Calculated properties

compound, space group, system, method, result, lab value
CsCaBr3, "P6_3/mmc, hexagonal", -, PBE+D3(BJ), hole mass (harmonic mean over directions) 1.486 m_e, -
4H-ZnS, -, -, Stillinger-Weber (force field), volume 19.7 Å³ per atom, "volume = 19.81 Å³/atom (4-layer polytype, diffraction)"
PrAu2Al2, "P4/nmm, tetragonal", +1.5% biaxial strain in the (110) plane, DFT (PBEsol), volume 20.0 Å³ per atom, -
CsCl-type MnHg, Pm-3m, -, PW91, density of states within about 0.4 eV of the Fermi level 0.565 states/eV per atom; largest spin moment on one atom 4.158 μB, "ordered moment = 3.7 μB (powder, for Mn, neutron diffraction)"
ordered Ba0.5Sr0.5PtAs, "P-3m1, trigonal", -2% uniaxial strain along [11-20], DFT (PBEsol), mean transverse strain 0.758 %, -
ZrBr4, "P2/c, monoclinic", -1.5% biaxial strain in the (001) plane, DFT-LDA, "energy relative to the unstrained cell 1.521 meV/atom; mean in-plane stress, positive in tension -0.596 GPa", -
ordered HgS0.5Te0.5, "P3m1, trigonal", -, PET-MAD-S 1.6+D3(BJ) (machine-learned potential), shear modulus (Hill average) 13.11 GPa; Young's modulus (Hill average) 35.97 GPa; elastic constant C11 63.47 GPa; elastic constant C12 39.18 GPa; elastic constant C13 33.54 GPa; elastic constant C33 83.55 GPa, -
Hf2S3Se, P3m1, on the lattice of Mo2S3Se, optB88-vdW, density of states within about 0.2 eV of the Fermi level 0.384 states/eV per atom, -
InNbS2Se2, "P3m1, trigonal", -, PBE+D3(BJ), formation energy -0.53 eV per atom, -
ordered Sn0.1Si0.4Ge0.5, "R3m, rhombohedral", -0.8% uniaxial strain along [0001], DFT (PBEsol), lattice constant a 3.997 Å; lattice constant c 48.71 Å; density 4.393 g/cm³; mean distance to the nearest neighbour 2.406 Å; shortest distance from Sn to its first shell of neighbours 2.537 Å; longest distance from Sn to its first shell of neighbours 2.622 Å, -
Al2PAs, R3m, -1% biaxial strain in the (0001) plane, HSE06@PBE, calculated smallest direct gap 2.962 eV, -
Sr2TiNbO6, "P4/mmm, tetragonal", -1.6% biaxial strain in the (110) plane, DFT (PBE), density of states within about 0.2 eV of the Fermi level 0.204 states/eV per atom, -
1T-HfSe2, P-3m1, -0.8% uniaxial strain along [11-20], HSE06@PBE, calculated band gap 0.94 eV, "unstrained HfSe2 (CdI2 type, P-3m1): band gap = 1.13 eV (indirect, optical absorption)"
CrTi4NbN6, P-3m1, -1% uniaxial strain along [0001], DFT (PBEsol), "spin polarisation near the Fermi level 2.82 %; uniaxial stress, positive in tension -3.706 GPa", -
Sn2GePb, "P3m1, trigonal", -, PET-MAD-S 1.6 (machine-learned potential), lowest optical phonon at the zone centre (negative if imaginary) 21.96 cm⁻¹, -
EuRh2As2, "I4/mmm, tetragonal", -, DFT (PBE), magnetic moment 1.42 μB per atom, -